When AuKSe (Cmcm, #63) (ISPIN = 1) is calculated with r2SCAN+rVV10, the mean atomic volume is 28.5 Å3/atom. Experiment gives AuKSe (Cmcm) a volume of 29.27 Å³/atom (diffraction). We ran r2SCAN+U on AlCuBa2F9 (P21, #4) and found that its mean atomic volume is 14.0 Å3/atom.